First-principles data

## cubic HgTe (F-43m), (110) facet, film 11.5 angstroms in thickness
DFT-PBE results
remark: doubtful: it includes the strain energy of another functional's geometry
E_surf: 0.1 J/m2

## K2PtCl6-type Rb2HfCl6
DFT-PBEsol results
volume: 28 Å³/atom

## tetragonal IrO2 (P42/mnm)
DFT-PBEsol results
mean density of states in a window of roughly ±0.4 eV centred on E_F: 0.469 states/eV per atom

## monoclinic ordered Ge1.5Si5.5C (Cm)
MACE-MPA-0 (machine-learned potential) results
isotropic shear modulus μ (Hill approximation): 38.69 GPa
VRH-averaged elastic modulus E: 98.60 GPa

## LiGaAsI (R3m), (11-20) surface, 10.4 Å film
DFT-r2SCAN results
VBM depth below vacuum: 5.2 eV

## trigonal MnSiSb2 (P3m1)
PET-OMat-S (machine-learned potential) results
remark: without LO-TO splitting
highest-frequency Γ mode without LO–TO splitting: 334 cm⁻¹

## fcc In
DFT-PBEsol results
volume: 26 Å³/atom
expt.: In (I4/mmm): volume = 26.14 Å³/atom (diffraction)

## monoclinic Ag4PdCuSn2 (Pm)
DFT-PBEsol results
length of lattice vector a: 4.995 angstrom
lattice constant b: 4.632 angstrom
lattice parameter c: 5.872 angstrom

## trigonal Ba3ZrTi2O9 (P-3m1), V_O× (next to 2 Ti), 30-atom host supercell
DFT-PBEsol results
remark: doubtful: the moment doesn't fit the electron count, so bands are partly filled on this k-mesh
calculated maximum gap around the Fermi energy: 1.689 eV
calculated energy separation between the highest filled and lowest empty states: 0.000 eV

## W6Mo (C2/m), (110) surface, 8.7 Å film
DFT-PBEsol results
E_surf: 3.8 J/m2

## trigonal Cd3SeTe2 (P31m)
DFT-r2SCAN results
length of lattice vector a: 7.854 angstrom
lattice parameter c: 7.427 angstrom

## 4H-Ag (P63/mmc), (0001) facet, film 4.7 angstroms in thickness
DFT-PBEsol results
E_surf: 1.0 J/m2
expt.: Ag (Fm-3m): mean surface energy = 1.14 J/m² (crystal-vapor)

## BC8 Sn, (110) facet, H-terminated 5.6 Å slab
DFT-PBEsol results
nucleus-to-nucleus film thickness excluding hydrogen atoms: 5.446 angstrom
shortest distance between non-H atoms: 2.779 angstrom

## cubic Mg2PbO4 (Fd-3m)
DFT-PBE results
heat of formation: -1.9 eV/atom

## RhCo2 (P-3m1), (10-10) surface, 4.5 Å film
DFT-PBE results
mean density of states in a window of roughly ±0.2 eV centred on E_F: 1.404 states/eV per atom
electron spin polarization in an energy window around E_F: -48.11 %
largest local magnetic moment (spin contribution): 1.952 μB

## nevskite (BiSe), Bi_Se× (site 3 of 3), supercell of 36 atoms, under bismuth-rich conditions
PBE+D3(BJ) results
formation enthalpy: 0.2 eV